We ran rVV10 on MoS5Se3V3 (P3m1) and found that its volume per atom is 19.2 Å3/atom.

We ran MACE-MPA-0 (machine-learned potential) on O8P2SrTi (C2/m) and found that its volume per atom is 13.6 Å3/atom. As measured, O8P2SrTi (C2/c) has a volume of 12.90 Å³/atom (293 K, diffraction).

When Mn3GaN (manganese gallium nitride) (P4/mmm) is calculated with DFT (r2SCAN) (remark: not the ground state), the volume per atom is 12.5 Å3/atom. In experiments on Mn3GaN (Pm-3m), the volume is 11.85 Å³/atom (diffraction).

We ran hybrid DFT (HSE06) on Cu2GePd3 (Cmmm) (-1% uniaxial strain parallel to [010]) and found that its volume per atom is 13.8 Å3/atom.